DFT results

crystal  space group  case  experiment  theory  remark  result
NbS$_2$Se$_2$Sn  -  atomically thin sheet  -  rSCAN  doubtful: it includes the strain energy of another functional's geometry  formation energy -0.69 eV per atom
HfTi3MoN5  R3m  -  -  PBE  -  volume 10.1 Å³ per atom
rhombohedral ordered LiTa$_{0.5}$Nb$_{0.5}$O$_3$  R-3, rhombohedral  -  -  SevenNet-l3i5 (machine-learned potential)  -  lowest optical phonon at the zone centre (negative if imaginary) -99.75 cm⁻¹
tetragonal ordered Cu$_3$Ta$_{0.5}$Nb$_{0.5}$Te$_4$  P-42m, tetragonal  (110) in-plane biaxial strain of -0.8%  -  PBEsol  -  volume 24.9 Å³ per atom
Nb2CGa MAX phase  P63/mmc  -  density = 7.73 g/cm³, a = 3.131 Å (Cr2AlC type)  r²SCAN  -  density 7.686 g/cm³; mean distance to the nearest neighbour 2.345 Å; lattice constant a 3.139 Å; lattice constant c 13.55 Å; mean distance from the Ga site to its 6 nearest neighbours 2.825 Å
wurtzite InP  P63mc  -  InP (F-43m): volume = 25.41 Å³/atom (diffraction)  SevenNet-l3i5 (machine-learned potential)  -  volume 26.5 Å³ per atom
siderite (iron carbonate)  -  +4.5% [1-100]/[0001] shear strain  unstrained FeCO3 (calcite type, R-3c): ordered moment = 5 μB (for Fe, neutron diffraction)  PBEsol  -  density of states within about 0.2 eV of the Fermi level 0.888 states/eV per atom; spin polarisation near the Fermi level -100 %; largest spin moment on one atom 3.587 μB; energy relative to the unstrained cell 2.721 meV/atom; shear stress 2.093 GPa
tetragonal ordered CsCl$_{0.5}$Br$_{0.5}$  P4mm, tetragonal  (001) in-plane biaxial strain of -1%  -  PBE  -  theoretical band gap 4.44 eV
HfTi3O8  C2/m  +2% biaxial strain in the (100) plane  -  PBEsol  -  lattice constant a 9.047 Å; lattice constant b 6.165 Å; lattice constant c 4.760 Å; density 5.630 g/cm³; mean distance to the nearest neighbour 1.979 Å; shortest distance from Hf to its first shell of neighbours 2.075 Å
HfZr  P-6m2  at 3 GPa  -  PBE  -  lowest optical phonon at the zone centre (negative if imaginary) 83.60 cm⁻¹
monoclinic ordered AlSe$_{0.625}$S$_{0.375}$  Cm, monoclinic  -  -  PET-OMat-S+D3(BJ) (machine-learned potential)  -  lowest optical phonon at the zone centre (negative if imaginary) 22.60 cm⁻¹
rhombohedral ordered Ta$_{0.2}$Nb$_{0.8}$N  R-3m, rhombohedral  under 12 GPa  -  PBEsol  -  lattice constant a 3.064 Å; lattice constant c 37.47 Å; density 10.18 g/cm³; mean distance to the nearest neighbour 2.159 Å; shortest distance from Ta to its first shell of neighbours 2.149 Å; longest distance from Ta to its first shell of neighbours 2.149 Å
gallium phosphide (GaP)  -  -  volume = 20.24 Å³/atom (diffraction)  PBEsol  -  volume 20.1 Å³ per atom
tetragonal CdCu$_2$O$_3$  I-4m2, tetragonal  -  -  PBEsol  -  magnetic moment 0.00 μB per atom
monoclinic Ge$_3$Ni$_3$PtSi  Pm, monoclinic  +3% [100]/[010] shear strain  -  MACE-MPA-0 (machine-learned potential)  -  energy relative to the unstrained cell 3.408 meV/atom; shear stress 2.566 GPa
tetragonal BaFe$_2$P$_2$  I4/mmm, tetragonal  under 2.5 GPa  BaFe2P2 (I4/mmm) at ambient pressure: volume = 18.35 Å³/atom (diffraction)  rSCAN  -  volume 17.5 Å³ per atom
α-titanium  P6$_3$/mmc, hexagonal  +1.5% biaxial strain in (0001), no Poisson relaxation  -  r²SCAN  -  lowest optical phonon at the zone centre (negative if imaginary) 149.8 cm⁻¹
tetragonal Fe$_3$Ni$_2$  P4/mmm, tetragonal  (001) in-plane biaxial strain of -2.4%  unstrained Fe0.6Ni0.4 (alloy, Fm-3m): ordered moment = 2.44 μB (polycrystal, for Fe, 298 K, disordered, neutron scattering)  PBE  -  density of states within about 0.2 eV of the Fermi level 0.677 states/eV per atom; spin polarisation near the Fermi level -21.54 %; largest spin moment on one atom 2.521 μB; energy relative to the unstrained cell 9.444 meV/atom; mean in-plane stress, positive in tension -6.140 GPa
AlC$_2$Ta$_3$ MAX phase  -  +2% [0001] uniaxial strain  unstrained AlC2Ta3 (P63/mmc): volume = 13.18 Å³/atom (293 K, diffraction)  r²SCAN  -  volume 13.4 Å³ per atom
NbFeSb  F-43m  -  -  r²SCAN  -  volume 17.3 Å³ per atom
cubic nickel disilicide (NiSi$_2$)  Fm-3m, cubic  under uniaxial strain of -4.5% in the [001] direction, other dimensions fixed  -  PBE  -  lowest optical phonon at the zone centre (negative if imaginary) 318.9 cm⁻¹
trigonal HfIn$_2$MgO$_6$  P-3m1, trigonal  -  -  r2SCAN+D3(BJ)-ATM  -  theoretical smallest direct gap 1.937 eV
orthorhombic FeISb  Pmn2$_1$, orthorhombic  -  -  PBEsol+U  doubtful: the gap is so narrow that the bands may be inverted  hole mass (harmonic mean over directions) 0.454 m_e
MoW  P3m1  -  -  PBE  -  density of states within about 0.2 eV of the Fermi level 0.787 states/eV per atom